Calculated properties

TiMoGe in P-62m / PET-OMat-S (machine-learned potential) / G_Hill: 63.37 GPa / Young's modulus (Voigt–Reuss–Hill average): 169.0 GPa / C11: 266.1 GPa / C12: 152.2 GPa / C13: 122.7 GPa / C33: 212.2 GPa
In4P2AsSb in Pm, No. 6 / r²SCAN (remark: doubtful) / G_Hill: 27.45 GPa / Young's modulus (Voigt–Reuss–Hill average): 70.98 GPa / ν (Hill average): 0.293 / theoretical Vickers hardness (Hv, empirical model): 4.146 GPa / vL (polycrystal): 4.249 km/s / aggregate shear-wave velocity VS: 2.301 km/s
GaVO4 (gallium orthovanadate) in Cmmm, No. 65 / MACE-MPA-0 (machine-learned potential) / G_Hill: 82.09 GPa / Young's modulus (Voigt–Reuss–Hill average): 212.8 GPa
ScNbO4 (scandium orthoniobate) in P21, No. 4, constrained to the YNbO4 lattice / PBEsol / G_Hill: 62.12 GPa / Young's modulus (Voigt–Reuss–Hill average): 155.5 GPa / ν (Hill average): 0.251 / vL (polycrystal): 6.277 km/s / aggregate shear-wave velocity VS: 3.618 km/s
Ge (germanium) / PBE / G_Hill: 43.70 GPa / Young's modulus (Voigt–Reuss–Hill average): 105.2 GPa / C11: 103.5 GPa / C12: 36.81 GPa / C44: 52.38 GPa / ν (Hill average): 0.203 [measured: shear modulus = 53.82 GPa (cubic, 298 K), Young's modulus = 132 GPa, C11 = 129.2 GPa (diamond, single crystal), C12 = 48.3 GPa (single crystal, 298 K), C44 = 66.66 GPa (single crystal, 298 K), Poisson's ratio = 0.27 (298 K)]
Ag (metallic silver) / GFN1-xTB (tight binding) / G_Hill: 23.27 GPa / Young's modulus (Voigt–Reuss–Hill average): 65.29 GPa / C11: 131.7 GPa / C12: 102.5 GPa / C44: 31.78 GPa [measured: shear modulus = 30 GPa (bulk), Young's modulus = 83 GPa (fcc), C11 = 123 GPa, C12 = 89.7 GPa (single crystal, 293 K, isothermal), C44 = 46.1 GPa]
Sn (elemental tin) in P63/mmc, No. 194 / PBEsol / G_Hill: 22.24 GPa / Young's modulus (Voigt–Reuss–Hill average): 56.79 GPa / C11: 74.31 GPa / C12: 29.78 GPa / C13: 22.50 GPa / C33: 82.78 GPa [measured: Sn (I41/amd): shear modulus = 18.4 GPa (cast); Sn (β, I41/amd): Young's modulus = 49.9 GPa (293 K)]
Au2In2SeS3 in C2, No. 5 / PBEsol / G_Hill: 14.58 GPa / Young's modulus (Voigt–Reuss–Hill average): 38.15 GPa / ν (Hill average): 0.308 / vL (polycrystal): 2.745 km/s / aggregate shear-wave velocity VS: 1.447 km/s
rutile NbO2 in P42/mnm / PET-OMat-S (machine-learned potential) / G_Hill: 94.20 GPa / Young's modulus (Voigt–Reuss–Hill average): 248.8 GPa / C11: 316.3 GPa / C12: 232.9 GPa / C13: 163.8 GPa / C33: 332.7 GPa [measured: NbO2 (tetragonal, I41/a): shear modulus = 97.19 GPa (296 K, Hill average from single-crystal constants, ultrasonic pulse)]
HgCd7S6Te2 in P3m1, No. 156 / Stillinger-Weber (force field) / G_Hill: 30.97 GPa / Young's modulus (Voigt–Reuss–Hill average): 78.63 GPa / C11: 98.84 GPa / C12: 37.04 GPa / C13: 33.59 GPa / C33: 105.6 GPa
platinum palladium antimonide Pt3Pd3Sb2 in I-4m2, No. 119 / MACE-MPA-0 (machine-learned potential) / G_Hill: 31.95 GPa / Young's modulus (Voigt–Reuss–Hill average): 90.16 GPa / C11: 205.3 GPa / C12: 150.2 GPa / C13: 154.9 GPa / C33: 189.7 GPa
ScGa3C3 in P63/mmc / PBE / G_Hill: 118.5 GPa / Young's modulus (Voigt–Reuss–Hill average): 281.4 GPa / C11: 360.8 GPa / C12: 95.08 GPa / C13: 57.48 GPa
SnGeSi2O8 in Pmmm / MACE-MPA-0+D3(BJ) (machine-learned potential) / G_Hill: 137.1 GPa / Young's modulus (Voigt–Reuss–Hill average): 344.4 GPa / ν (Hill average): 0.256 / vL (polycrystal): 8.732 km/s / aggregate shear-wave velocity VS: 5.000 km/s / ΘD (elastic): 781.5 K
SnGeBi4Se8 in C2/m, No. 12 / rVV10 / G_Hill: 23.43 GPa / Young's modulus (Voigt–Reuss–Hill average): 58.75 GPa / ν (Hill average): 0.253
Pb4TiRuTa2O12 in I4/mmm, No. 139 / MACE-MPA-0 (machine-learned potential) / G_Hill: 61.05 GPa / Young's modulus (Voigt–Reuss–Hill average): 163.5 GPa / C11: 258.1 GPa / C12: 147.6 GPa / C13: 117.8 GPa / C33: 242.9 GPa
BAl2PAs2 in Imm2 / PET-OMAD-S (machine-learned potential) / G_Hill: 50.51 GPa / Young's modulus (Voigt–Reuss–Hill average): 127.1 GPa / ν (Hill average): 0.259 / theoretical Vickers hardness (Hv, empirical model): 7.626 GPa / vL (polycrystal): 6.514 km/s / aggregate shear-wave velocity VS: 3.717 km/s
Li-Zn compound Li3Zn in Fm-3m, No. 225, constrained to the Li3Au lattice / PET-OMat-S (machine-learned potential) / G_Hill: 8.48 GPa / Young's modulus (Voigt–Reuss–Hill average): 23.01 GPa / C11: 29.80 GPa / C12: 25.27 GPa / C44: 18.76 GPa / ν (Hill average): 0.357
barium tantalum titanium oxide Ba2TaTiO6 in P4/mmm, No. 123 / MACE-MPA-0 (machine-learned potential) / G_Hill: 86.63 GPa / Young's modulus (Voigt–Reuss–Hill average): 216.8 GPa / C11: 292.1 GPa / C12: 99.20 GPa / C13: 87.52 GPa / C33: 199.9 GPa
ZrMoN2 in P-3m1 / PET-MAD-S 1.6 (machine-learned potential) / G_Hill: 146.9 GPa / Young's modulus (Voigt–Reuss–Hill average): 371.2 GPa / C11: 379.5 GPa / C12: 130.4 GPa / C13: 222.7 GPa / C33: 531.3 GPa
ZnTe (zinc telluride) / PET-OMat-S (machine-learned potential) / G_Hill: 18.65 GPa / Young's modulus (Voigt–Reuss–Hill average): 48.59 GPa / C11: 55.90 GPa / C12: 33.50 GPa / C44: 26.26 GPa / ν (Hill average): 0.302 [measured: shear modulus = 23.5 GPa, Young's modulus = 61.1 GPa, C11 = 71.34 GPa (cubic, single crystal, 298 K, constant E), C12 = 40.9 GPa (cubic), C44 = 30.8 GPa (cubic), Poisson's ratio = 0.3]
BaSrHfTiO6 in P4/mmm, No. 123 / MACE-MPA-0+D3(BJ) (machine-learned potential) / G_Hill: 104.4 GPa / Young's modulus (Voigt–Reuss–Hill average): 260.3 GPa / highest Γ-point phonon frequency of the simulation cell: 855.2 cm⁻¹ / relative energy E_rel (reference: P42/mmc ordering): -5.345 meV atom⁻¹
NaBiS2 in Cmmm / PET-OMAD-S (machine-learned potential) / G_Hill: 26.39 GPa / Young's modulus (Voigt–Reuss–Hill average): 65.81 GPa / highest Γ-point phonon frequency of the simulation cell: 256.5 cm⁻¹ / relative energy E_rel (reference: Fdd2 ordering): -11.20 meV atom⁻¹ / ν (Hill average): 0.247 / vL (polycrystal): 3.862 km/s
B4 magnesium monosulfide / PBE / G_Hill: 19.56 GPa / Young's modulus (Voigt–Reuss–Hill average): 52.55 GPa / C11: 84.69 GPa / C12: 46.46 GPa / C13: 39.90 GPa
TaMo2N3 in P-3m1 / PET-MAD-S 1.6 (machine-learned potential) / G_Hill: 176.6 GPa / Young's modulus (Voigt–Reuss–Hill average): 440.8 GPa / relative energy E_rel (reference: P-6m2 ordering): -3.429 meV atom⁻¹
6H-SiC in P63mc / PBE+D3 / G_Hill: 187.6 GPa / Young's modulus (Voigt–Reuss–Hill average): 437.8 GPa / C11: 492.9 GPa / C12: 110.6 GPa / C13: 56.26 GPa [measured: shear modulus = 183 GPa (α (mainly 6H), ceramic, pressureless sintered with B, residual graphite, density 3.163 g/cm3, ultrasonic wave speeds), Young's modulus = 470 GPa (6H, single crystal, 298 K, indentation on basal plane; platelets with minor 4H, indentation elastic recovery), C11 = 501 GPa (6H, 300 K), C12 = 111 GPa (6-layer polytype, single crystal, 300 K), C13 = 52 GPa (6-layer polytype, single crystal, 300 K)]
WSiC2 in R3m, No. 160 / PET-OMat-S (machine-learned potential) / G_Hill: 78.91 GPa / Young's modulus (Voigt–Reuss–Hill average): 211.0 GPa / C11: 336.8 GPa / C12: 166.7 GPa / C13: 121.0 GPa / C33: 460.8 GPa
niobium iron phosphide NbFeP in F-43m, No. 216 / PET-OMat-S (machine-learned potential) / G_Hill: 100.7 GPa / Young's modulus (Voigt–Reuss–Hill average): 257.6 GPa / C11: 337.4 GPa / C12: 122.0 GPa / C44: 96.33 GPa / ν (Hill average): 0.279
ZrSe2 (zirconium(IV) selenide) in P-3m1, No. 164 / r2SCAN+rVV10 / G_Hill: 23.87 GPa / Young's modulus (Voigt–Reuss–Hill average): 58.10 GPa / C11: 118.1 GPa / C12: 24.50 GPa / C13: 8.88 GPa
Bi3SbTe6 in C2/m, No. 12 / PET-OMat-S+D3(BJ) (machine-learned potential) / G_Hill: 17.77 GPa / Young's modulus (Voigt–Reuss–Hill average): 46.04 GPa / highest Γ-point phonon frequency of the simulation cell: 148.9 cm⁻¹ / relative energy E_rel (reference: Pm ordering): -0.669 meV atom⁻¹
Hf3V2N5 in R-3m / MACE-MPA-0 (machine-learned potential) / G_Hill: 114.9 GPa / Young's modulus (Voigt–Reuss–Hill average): 297.4 GPa / C11: 399.0 GPa / C12: 163.1 GPa / C13: 165.3 GPa / C33: 384.1 GPa
CoCu2Al3 in P4/mmm / PET-OMat-S (machine-learned potential) / G_Hill: 51.21 GPa / Young's modulus (Voigt–Reuss–Hill average): 136.2 GPa / C11: 157.9 GPa / C12: 129.7 GPa / C13: 114.4 GPa / C33: 169.9 GPa
Th-Bi compound ThBi2 in P4/nmm, No. 129 / PBEsol / G_Hill: 29.73 GPa / Young's modulus (Voigt–Reuss–Hill average): 78.38 GPa / C11: 113.6 GPa / C12: 72.92 GPa / C13: 45.08 GPa / C33: 101.7 GPa